{"formula": "Al₂B₂P₃N", "sg": "P3m1, trigonal", "xc": "r²SCAN", "cell volume per atom [Å³ per atom]": 13.3}
{"formula": "Pt₂In₃", "sg": "P3̄m1, trigonal", "case": "-3% [112̄0] uniaxial strain, lateral dimensions fixed", "xc": "r²SCAN", "remark": "doubtful", "strain energy Es [meV/atom]": 10.06}
{"formula": "SrPbTeO6", "sg": "P312", "xc": "r²SCAN", "lattice parameter along the a axis [Å]": 5.465, "cell length c [Å]": 5.317, "mass density [g/cm^3]": 6.260, "average nearest-neighbor distance ⟨dNN⟩ [Å]": 2.033}
{"formula": "Zr₄In₂AlGa", "sg": "Cmmm, orthorhombic", "case": "(001) plane strained biaxially by +2%", "xc": "r²SCAN", "electronic density of states near the Fermi level (within about 0.4 eV) [states/eV per atom]": 0.621, "strain energy Es [meV/atom]": 10.77, "average in-plane stress (tensile positive) [GPa]": 4.032}
{"formula": "SrO₆Br₂", "sg": "C2/c, monoclinic", "case": "cell parameters taken from BaO₆Br₂", "xc": "PBE0", "calculated band gap [eV]": 6.94}
{"formula": "FeNb₂Ga₂", "sg": "P4/mbm, tetragonal", "xc": "MS-PBEl", "E_f [eV atom⁻¹]": -0.25}
{"formula": "Hf₃RuRh₂", "sg": "P4/mmm, tetragonal", "xc": "HSE", "remark": "doubtful: it includes the strain energy of another functional's geometry", "E_f [eV atom⁻¹]": -1.03}
{"formula": "Nb₂Pt", "sg": "I4/mcm, tetragonal", "xc": "HSE", "remark": "doubtful: it includes the strain energy of another functional's geometry", "E_f [eV atom⁻¹]": -0.50}
{"formula": "MgCdCl₂", "sg": "P6₃/mmc, hexagonal", "xc": "DFT-LDA", "calculated band gap [eV]": 0.23}
{"formula": "Cu7Si2", "sg": "P-3m1", "xc": "r²SCAN", "calculated band gap [eV]": 0.00}
{"formula": "LiNbRhTl", "sg": "F4̄3m, cubic", "xc": "MS0", "E_f [eV atom⁻¹]": -0.29}
{"formula": "stannite Cu₂CdSnS₄", "case": "+1% [110] uniaxial strain", "xc": "SCAN0", "calculated Eg (direct) [eV]": 1.988, "experiment": "unstrained Cu2CdSnS4 (tetragonal, I-42m): band gap 1.4 eV"}
{"formula": "Ca₂Zn₅Al₂", "sg": "P4/mmm, tetragonal", "case": "cell parameters taken from Ca₂Ag₅Al₂", "xc": "PBEsol+SOC", "calculated band gap [eV]": 0.00}
{"formula": "InB3N2P2", "sg": "Pm", "xc": "GGA-PBEsol", "average In-site bond length (first coordination sphere) [Å]": 2.181}
{"formula": "RhPt8", "sg": "I4/mmm", "case": "+1.5% uniaxial strain along [001]", "xc": "r²SCAN", "average strain perpendicular to the loading direction [%]": -0.590}
{"formula": "In₃Ga₄SbAs₆", "sg": "R3m, rhombohedral", "xc": "GGA-PBEsol", "E_f [eV atom⁻¹]": -0.21}
{"formula": "TiAu2", "sg": "I4/mmm", "xc": "GGA-PBEsol", "lattice parameter along the a axis [Å]": 3.423, "cell length c [Å]": 8.499, "mass density [g/cm^3]": 14.74, "average nearest-neighbor distance ⟨dNN⟩ [Å]": 2.796, "smallest first-neighbour distance of titanium [Å]": 2.796, "longest Ti–X distance (X = first-shell neighbor) [Å]": 2.850, "experiment": "a = 3.43, c = 8.538 Å (diffraction)"}
{"formula": "MoCo4Pt", "sg": "F-43m", "case": "+1% biaxial strain in the (001) plane", "xc": "r²SCAN", "remark": "doubtful", "cell volume per atom [Å³ per atom]": 12.4}
{"formula": "PtGe₆S₂Se₅", "sg": "C2/m, monoclinic", "xc": "GGA-PBEsol", "remark": "doubtful", "longest Ge–X distance (X = first-shell neighbor) [Å]": 3.027}
{"formula": "Sc₈ZrC₆", "sg": "R3̄, rhombohedral", "case": "under an applied pressure of 1.5 GPa", "xc": "r²SCAN", "lattice parameter along the a axis [Å]": 5.778, "cell length c [Å]": 25.02, "mass density [g/cm^3]": 3.601, "average nearest-neighbor distance ⟨dNN⟩ [Å]": 2.243, "average distance from the C site to its 6 nearest neighbors [Å]": 2.304}
{"formula": "Ba4Sr3MgGe4", "sg": "Pm", "case": "+2.25% biaxial strain in the (001) plane, other dimensions held", "xc": "GGA-PBEsol", "average in-plane stress (tensile positive) [GPa]": 1.385}
{"formula": "YRu", "sg": "P6₃/mmc, hexagonal", "xc": "r²SCAN+D3(BJ)-ATM", "E_f [eV atom⁻¹]": -0.28}
{"formula": "Ca₂SnS₂Se₂", "sg": "I4/mmm, tetragonal", "xc": "r²SCAN", "electronic density of states near the Fermi level (within about 0.2 eV) [states/eV per atom]": 0.221}
{"formula": "La2InO2", "sg": "I4/mmm", "case": "+1.6% biaxial strain in the (001) plane, other dimensions held", "xc": "r²SCAN+SOC", "remark": "doubtful: the average over energy may be far from the value at the Fermi level itself, and can even change the other way", "electronic density of states near the Fermi level (within about 0.2 eV) [states/eV per atom]": 0.893}